First-principles data

PBE0 predicts that wurtzite BeO (space group P6_3mc) (+0.75% equibiaxial strain in (11-20)) has a theoretical smallest direct gap of 10.15 eV. Experimentally, unstrained BeO (wurtzite, P63mc) has a band gap of 10.6 eV.
HSE06 predicts that monoclinic ordered Al0.5In0.5P0.25As0.25Sb0.5 (space group Cm) (uniaxial strain ε = -1.5% along [100]) has a longest distance from In to its first shell of neighbours of 2.795 Å and a mean transverse strain of 0.358 %.
LDA gives hexagonal ordered RbAgSe0.5Te0.5 (space group P-6m2) (-3% biaxial (10-10) strain at constant perpendicular cell length) a lowest optical phonon at the zone centre (negative if imaginary) of 42.85 cm⁻¹.
LDA gives tetragonal MnRh2Al3 (space group P4/mmm) (+0.75% equibiaxial strain in (001)) a net moment of 0.24 μB per atom.
PET-OMAD-S (machine-learned potential) predicts that In2BP3 (space group I-4m2) (-1.5% uniaxial strain along [001]) has a volume of 19.9 Å³ per atom.
r²SCAN predicts that cubic ordered Mg0.5Cd0.5Sc (space group Fm-3m) (in the MgSc2In lattice) has a density of states within about 0.2 eV of the Fermi level of 0.971 states/eV per atom, a mean Fermi velocity of 2.619 10⁵ m/s, a Drude plasma energy (mean over directions) of 2.816 eV and a resistivity times mean free path, ρλ (mean over directions) of 18.58 10⁻¹⁶ Ω m².
MACE-MPA-0 (machine-learned potential) gives tetragonal Pt5Cd (space group P4/mmm) a shear modulus (Hill average) of 56.06 GPa, a Young's modulus (Hill average) of 154.4 GPa, an elastic constant C11 of 291.4 GPa, an elastic constant C12 of 143.1 GPa, an elastic constant C13 of 188.1 GPa and an elastic constant C33 of 256.3 GPa.
HSE06 gives ilmenite NiTiO3 (uniaxial strain ε = +3% along [1-100]) (remark: not the ground state; without LO-TO splitting) a top optical phonon of 714 cm⁻¹. In the lab, unstrained NiTiO3 (R-3) shows a highest zone-centre phonon of 705 cm⁻¹ (powder, Raman spectroscopy).
optB86b-vdW gives tetragonal MgZrGa6 (space group P4/mmm) a volume of 17.4 Å³ per atom.
PBEsol gives Zr4AsC2S (space group P-6m2) a density of states within about 0.2 eV of the Fermi level of 0.406 states/eV per atom, a shear modulus (Hill average) of 110.8 GPa, a Young's modulus (Hill average) of 274.9 GPa, an elastic constant C11 of 286.4 GPa, an elastic constant C12 of 101.3 GPa and an elastic constant C13 of 126.1 GPa.
r²SCAN gives tetragonal WMnAl (space group I4mm) (remark: without LO-TO splitting) a top optical phonon of 363 cm⁻¹.
PBEsol predicts that monoclinic Lu4O4HF3 (space group Pm) has a volume of 12.1 Å³ per atom.